PBEsol predicts that a freestanding sheet of germanium monosulfide (both in-plane lattice constants changed by +1%) has a lowest zone-center optical phonon frequency (negative if imaginary) of 84.13 1/cm.

PBEsol predicts that Ba2SnZrO6 (P4/mmm) has a lowest zone-center optical phonon frequency (negative if imaginary) of 87.22 1/cm.

r2SCAN predicts that hexagonal-diamond Ge (P63/mmc) has a lowest zone-center optical phonon frequency (negative if imaginary) of 53.85 1/cm.

MACE-MPA-0 (machine-learned potential) predicts that Li₂AgIn (F-43m) has a lowest zone-center optical phonon frequency (negative if imaginary) of 107.3 1/cm.

MACE-MPA-0 (machine-learned potential) gives Nb₂Ir₃Co₃ (P-4m2) a lowest zone-center optical phonon frequency (negative if imaginary) of 104.3 1/cm.

PET-OMAD-S (machine-learned potential) gives wurtzite InN (P63mc) (-0.75% biaxial strain in the (0001) plane) a lowest zone-center optical phonon frequency (negative if imaginary) of 76.77 1/cm.

GFN1-xTB (tight binding) predicts that δ-titanium nitride (+2% (110) biaxial strain) has a lowest zone-center optical phonon frequency (negative if imaginary) of 237.3 1/cm.

SevenNet-l3i5 (machine-learned potential) gives Ca₂HfTeO₆ (C2/m) a lowest zone-center optical phonon frequency (negative if imaginary) of -201.5 1/cm.

r2SCAN gives SrPtSb (P-6m2) (in the BaPtSb lattice) a lowest zone-center optical phonon frequency (negative if imaginary) of 45.33 1/cm.

PET-OMat-S (machine-learned potential) predicts that Mn₂Co₅Ni (P4/mmm) has a lowest zone-center optical phonon frequency (negative if imaginary) of 91.35 1/cm.

PBE predicts that NaGdO₂ (I4₁/amd) (+3% (001) biaxial strain) has a lowest zone-center optical phonon frequency (negative if imaginary) of 91.64 1/cm.

BLYP predicts that Sm-type lithium metal has a lowest zone-center optical phonon frequency (negative if imaginary) of 110.6 1/cm.

optB88-vdW predicts that NaAs (P4/mmm) has a lowest zone-center optical phonon frequency (negative if imaginary) of 142.9 1/cm.

MEAM (force field) predicts that TiAl₂ (Cmmm) (ε_[001] = +2.25%, uniaxial) has a lowest zone-center optical phonon frequency (negative if imaginary) of 190.1 1/cm.

PBE gives AlB2-type titanium diboride a lowest zone-center optical phonon frequency (negative if imaginary) of 510.7 1/cm.

PET-OMAD-S+D3(BJ) (machine-learned potential) gives Tl₃Ga₃Se₅Te (Cm) a lowest zone-center optical phonon frequency (negative if imaginary) of 29.19 1/cm.

CHGNet 0.3.0 (machine-learned potential) gives Ga₂PAs (P3m1) (at 4.5 gigapascals) a lowest zone-center optical phonon frequency (negative if imaginary) of 55.92 1/cm.

PBEsol gives GaAl₂B₂As₅ (Imm2) (ε_[100] = -3%, uniaxial) a lowest zone-center optical phonon frequency (negative if imaginary) of 60.39 1/cm.

rev-vdW-DF2 predicts that sulfur (P3₂21) (+0.75% (0001) biaxial strain) has a lowest zone-center optical phonon frequency (negative if imaginary) of 18.39 1/cm.

CHGNet 0.3.0 (machine-learned potential) gives cubic tungsten(VI) oxide (+2% (110) biaxial strain, out-of-plane dimension fixed) a lowest zone-center optical phonon frequency (negative if imaginary) of -201.9 1/cm.

PET-MAD-S 1.6+D3(BJ) (machine-learned potential) predicts that niobium phosphide (I4₁md) (-3% (100) biaxial strain) has a lowest zone-center optical phonon frequency (negative if imaginary) of 187.1 1/cm.

As measured, PbZr0.5Ti0.5O3 (alloy, P4mm) has a refractive index of 2.54 (film, ellipsometry at 633 nm). As measured, PbZr0.5Ti0.5O3 (perovskite, P4mm) has an electronic permittivity of 5.64 (film, spectroscopic ellipsometry). PBE predicts that Pb2ZrTiO6 (Pmm2) (started as Pmm2) has a lowest zone-center optical phonon frequency (negative if imaginary) of 45.22 1/cm, an orientationally averaged electronic relative permittivity ε_r,∞ of 6.145 and a long-wavelength refractive index n_∞ averaged over polarisation directions of 2.479.

EAM (force field) predicts that L12 Fe3Pt (Pm-3m) (+2% biaxial strain in the (001) plane, other dimensions held) has a lowest zone-center optical phonon frequency (negative if imaginary) of 133.3 1/cm.

LDA gives Ge₂Si (I-4m2) a lowest zone-center optical phonon frequency (negative if imaginary) of 79.97 1/cm.

Stillinger-Weber (force field) gives Cd4HgS5 (R3m) a lowest zone-center optical phonon frequency (negative if imaginary) of 44.42 1/cm.

PBE+D3(BJ) predicts that diphosphorus triselenide (P2₁/c) has a lowest zone-center optical phonon frequency (negative if imaginary) of 14.81 1/cm.

PBE predicts that Ca₂BiNbO₆ (P4/mmm) has a lowest zone-center optical phonon frequency (negative if imaginary) of -239.2 1/cm.

LDA predicts that SnGe₃ (P3m1) has a lowest zone-center optical phonon frequency (negative if imaginary) of 41.70 1/cm.

r2SCAN gives ferroelectric LiTaO3 (R3c) (+1.5% uniaxial strain along [11-20], other dimensions held) a lowest zone-center optical phonon frequency (negative if imaginary) of 141.1 1/cm.

r2SCAN gives ScInN₂ (R-3m) (ε_[0001] = -1.5%, uniaxial) a lowest zone-center optical phonon frequency (negative if imaginary) of 144.0 1/cm, an orientationally averaged electronic relative permittivity ε_r,∞ of 8.100, a long-wavelength refractive index n_∞ averaged over polarisation directions of 2.846 and a birefringence Δn (n_e − n_o) of -0.110.

PBE+D3(BJ) gives PbSiP₂ (P3m1) a lowest zone-center optical phonon frequency (negative if imaginary) of 56.78 1/cm.

LDA predicts that a sheet of TlI (+2% biaxial strain in its plane) has a lowest zone-center optical phonon frequency (negative if imaginary) of 19.90 1/cm.